{"compound": "tetragonal CaMgTe2Se8", "space_group": "I-4, #82", "system": "at 8 GPa", "method": "PBEsol", "a-axis lattice constant [Å]": 6.115, "lattice constant c [Å]": 14.65, "volumetric mass density [g/cm^3]": 5.769, "average nearest-neighbour interatomic distance [Å]": 2.623, "shortest Se–neighbor distance in the first coordination shell [Å]": 2.598, "longest Se–neighbour distance in the first coordination sphere [Å]": 3.219}
{"compound": "tetragonal Fe2Co3Ag3", "space_group": "P4mm, #99", "system": "-1.2% uniaxial strain along [100]", "method": "PBE", "electronic density of states near the Fermi level (within about 0.2 eV) [states/eV per atom]": 0.811, "largest atomic spin magnetic moment [μ_B]": 2.927, "E_strained − E_unstrained [meV per atom]": 0.634, "uniaxial stress σ (positive in tension) [GPa]": -0.973}
{"compound": "Sr2SbVO6", "space_group": "Pm", "system": "+2% uniaxial strain along [100]", "method": "PBE", "electronic density of states near the Fermi level (within about 0.2 eV) [states/eV per atom]": 0.171, "spin polarisation near the Fermi level [%]": 70.82, "largest atomic spin magnetic moment [μ_B]": 0.623, "E_strained − E_unstrained [meV per atom]": 1.574, "uniaxial stress σ (positive in tension) [GPa]": 1.638}
{"compound": "Ga4N3As", "space_group": "P3m1", "method": "r2SCAN", "electronic density of states near the Fermi level (within about 0.2 eV) [states/eV per atom]": 0.096}
{"compound": "SbInSe2Te", "space_group": "R3m", "method": "SevenNet-l3i5+D3(BJ) (machine-learned potential)", "formation energy from the elements [eV atom⁻¹]": -0.31}
{"compound": "tetragonal Na2CdHfO4", "space_group": "I-4m2, #119", "system": "at 3 GPa", "method": "PBEsol", "a-axis lattice constant [Å]": 4.385, "lattice constant c [Å]": 9.980, "volumetric mass density [g/cm^3]": 6.938, "average nearest-neighbour interatomic distance [Å]": 2.146, "⟨d⟩ from the Hf site to its 6 NNs [Å]": 2.141}
{"compound": "orthorhombic Mg2CrP2O9", "space_group": "Iba2, #45", "method": "r2SCAN", "net magnetic moment μ [μB per atom]": 0.14}
{"compound": "monoclinic ordered PbSe0.125Te0.875", "space_group": "C2/m, #12", "system": "-1.6% uniaxial strain along [010]", "method": "GFN1-xTB (tight binding)", "mean atomic volume [Å³/atom]": 29.4}
{"compound": "hexagonal MoVS4", "space_group": "P-6m2, #187", "method": "r2SCAN", "electronic density of states near the Fermi level (within about 0.2 eV) [states/eV per atom]": 0.136, "spin polarisation near the Fermi level [%]": -52.94, "largest atomic spin magnetic moment [μ_B]": 0.921}
{"compound": "CuSbBr4", "space_group": "P2/m", "system": "at 1 GPa", "method": "LDA", "mean atomic volume [Å³/atom]": 25.4}
{"compound": "Li2TiF6", "space_group": "P42/mnm", "system": "-4.5% biaxial strain in the (001) plane, other dimensions held", "method": "PBE", "calculated smallest direct gap [eV]": 4.595}
{"compound": "tetragonal zircon BiVO4", "space_group": "I41/amd", "system": "+1.2% uniaxial strain along [110]", "method": "PBE", "harmonic mean of the directional hole effective masses [m₀]": 0.893, "E_strained − E_unstrained [meV per atom]": 0.213, "uniaxial stress σ (positive in tension) [GPa]": 0.456}
{"compound": "KSrZrNbO6", "space_group": "P4/nmm", "system": "+2.25% biaxial strain in the (001) plane, other dimensions held", "method": "PBEsol", "calculated smallest direct gap [eV]": 0.996}
{"compound": "hexagonal WS2", "space_group": "P6_3/mmc, #194", "system": "+4.5% biaxial strain in the (0001) plane, other dimensions held", "method": "PBE+D3(BJ)", "remark": "without LO-TO splitting", "ω_max(Γ) [1/cm]": 413, "observed": "unstrained WS2 (P63/mmc): highest zone-centre phonon = 438.3 cm⁻¹ (powder, 300 K, infrared reflectance)"}
{"compound": "orthorhombic BaCl2", "space_group": "Pnma, #62", "method": "rSCAN", "effective mass of electrons [m₀]": 0.67}
{"compound": "monoclinic Si4C", "space_group": "Cm, #8", "system": "+1% biaxial strain in the (0001) plane, other dimensions held", "method": "PET-OMAD-S (machine-learned potential)", "E_strained − E_unstrained [meV per atom]": 2.270, "avg. in-plane stress (+ = tension) [GPa]": 2.239}
{"compound": "trigonal In2AlAsSb2", "space_group": "P3m1, #156", "method": "PBEsol", "volumetric mass density [g/cm^3]": 5.216, "average nearest-neighbour interatomic distance [Å]": 2.679, "a-axis lattice constant [Å]": 4.411, "lattice constant c [Å]": 10.87, "⟨d⟩ from the In site to its 4 NNs [Å]": 2.752}
{"compound": "CuS", "space_group": "P42/mmc", "system": "+3% uniaxial strain along [110], other dimensions held", "method": "PBEsol", "electronic density of states near the Fermi level (within about 0.2 eV) [states/eV per atom]": 0.385, "Fermi-surface average of vF [10⁵ m/s]": 6.370, "E_strained − E_unstrained [meV per atom]": 3.658, "uniaxial stress σ (positive in tension) [GPa]": 2.394}
{"compound": "O3-NaCrO2", "space_group": "R-3m", "method": "PBE+U", "mean atomic volume [Å³/atom]": 10.7}
{"compound": "AlB2Sb3", "space_group": "P-6m2", "method": "LAK", "electronic density of states near the Fermi level (within about 0.4 eV) [states/eV per atom]": 0.310}
{"compound": "tetragonal Ni2Si5", "space_group": "P4/mmm, #123", "method": "MACE-MPA-0 (machine-learned potential)", "lowest optical phonon frequency at Γ (imaginary shown as negative) [1/cm]": 38.02}
{"compound": "rhombohedral BaTiO3", "method": "PBE", "remark": "doubtful", "harmonic mean of the directional hole effective masses [m₀]": 1.239}
{"compound": "orthorhombic Al3P2As", "space_group": "C222, #21", "system": "+2.4% biaxial strain in the (001) plane, other dimensions held", "method": "PBEsol", "E_strained − E_unstrained [meV per atom]": 13.10, "avg. in-plane stress (+ = tension) [GPa]": 3.983}
{"compound": "rhombohedral Zn7SeTe6", "space_group": "R-3m, #166", "method": "PBE", "formation energy from the elements [eV atom⁻¹]": -0.19}